Calculated properties

[PBE] cesium tetrabromocadmate [P21/m, no. 11]: average volume per atom = 45.4 Å3/atom [lab value: Cs2CdBr4 (Pnma): volume = 40.60 Å³/atom (diffraction)]
[HSE06+D3] Rb2NbClF6 [Fmm2]: average volume per atom = 22.5 Å3/atom
[r2SCAN] RhTcSi2 [Fm-3m, no. 225]: average volume per atom = 12.7 Å3/atom
[r2SCAN] WCaSr2O6 [Imm2, no. 44]: average volume per atom = 14.2 Å3/atom [lab value: WCaSr2O6 (P21/c): volume = 13.84 Å³/atom (293 K, diffraction)]
[r2SCAN] trirutile Ta2CrO6 [P42/mnm, no. 136]: average volume per atom = 11.2 Å3/atom [lab value: volume = 11.64 Å³/atom (diffraction)]
[r2SCAN+rVV10] CuS2Cl6 [P-1, no. 2]: average volume per atom = 23.7 Å3/atom
[r2SCAN+rVV10] Pb6Mg2Ge11O30 [R-3]: average volume per atom = 13.7 Å3/atom
[PBE] Al2LaSi2 [P-3m1, no. 164]: average volume per atom = 21.9 Å3/atom
[r2SCAN] perovskite OsNaO3: average volume per atom = 10.8 Å3/atom
[r2SCAN] Be20Co2Re [Fd-3m, no. 227]: average volume per atom = 8.6 Å3/atom
[PBE] nickel monoboride [I41/amd, no. 141]: average volume per atom = 8.1 Å3/atom [lab value: NiB (Cmcm): volume = 8.02 Å³/atom (diffraction)]
[r2SCAN+U] VYLiO4 [P-421m, no. 113]: average volume per atom = 11.1 Å3/atom
[r2SCAN+rVV10] BiCaNa [Pnma, no. 62]: average volume per atom = 30.1 Å3/atom
[r2SCAN] V3B2O6 [Pnnm, no. 58]: average volume per atom = 9.8 Å3/atom
[r2SCAN] TlRb2AsI6 [Fm-3m, no. 225]: average volume per atom = 45.6 Å3/atom
[r2SCAN] Li4Pd2PbGe [I-42d]: average volume per atom = 15.3 Å3/atom
[r2SCAN] BaReO3 [C2/m]: average volume per atom = 17.2 Å3/atom
[r2SCAN+rVV10] MnRb2Br4 [I4/mmm, no. 139]: average volume per atom = 33.6 Å3/atom
[PBE] CeEuAl2O6 [P4/mmm]: average volume per atom = 10.7 Å3/atom
[r2SCAN] Mg5Li2Ge3 [P3m1, no. 156]: average volume per atom = 19.5 Å3/atom
[r2SCANh] AlNaS2 [C2, no. 5]: average volume per atom = 20.3 Å3/atom
[r2SCAN+rVV10] CrB-type CaSi [Cmcm]: average volume per atom = 23.5 Å3/atom [lab value: volume = 24.22 Å³/atom (diffraction)]
[r2SCAN+rVV10] BeHg3Te2Cl4 [P63mc, no. 186]: average volume per atom = 30.1 Å3/atom
[r2SCAN+D4] As5N2S8Br5 [P1, no. 1]: average volume per atom = 27.9 Å3/atom